Computed values

At the SevenNet-0+D3(BJ) (machine-learned potential) level, Cs3Cl2Br in P-3m1, #164 shows an average volume per atom of 43.5 Å³/atom.
At the SevenNet-l3i5+D3(BJ) (machine-learned potential) level, ordered Zn0.5Cd0.5AlBr4 in P1, #1 shows an average volume per atom of 30.7 Å³/atom.
At the DFT-HSE06 level, Ba2Al4Si3Ge in P-4m2 shows an average volume per atom of 22.1 Å³/atom.
According to DFT-HSE06, Mg2NbPd3 in P4/mmm, #123 (-1% equibiaxial strain in (100)) has an average volume per atom of 15.6 Å³/atom.
At the PET-OMAD-S+D3(BJ) (machine-learned potential) level, ordered AuGa0.5Al0.5O2 in P-6m2, #187 shows an average volume per atom of 11.3 Å³/atom.
According to HSE12, Nb4W in I4/m, #87 has an average volume per atom of 17.4 Å³/atom.
According to DFT-PBEsol, Li2YRhO4 in P2/m, #10 has an average volume per atom of 10.4 Å³/atom.
According to MACE-MPA-0 (machine-learned potential), RuCuAl4 in R-3m, #166 has an average volume per atom of 16.7 Å³/atom.
At the MACE-MPA-0 (machine-learned potential) level, Na3As-type Li3P (at p = 6 GPa) shows an average volume per atom of 13.0 Å³/atom. Experiment gives Li3P (P63/mmc) at ambient pressure a volume of 14.63 Å³/atom (167 K, diffraction).
According to DFT (LDA), PdAl2 in Fm-3m, #225 has an average volume per atom of 16.6 Å³/atom.
According to DFT-PBEsol, CuAgGa2Br8 in C2, #5 (at p = 6 GPa) has an average volume per atom of 23.5 Å³/atom.
At the r²SCAN+rVV10 level, ZrSnS3Se in P3m1, #156 shows an average volume per atom of 23.8 Å³/atom.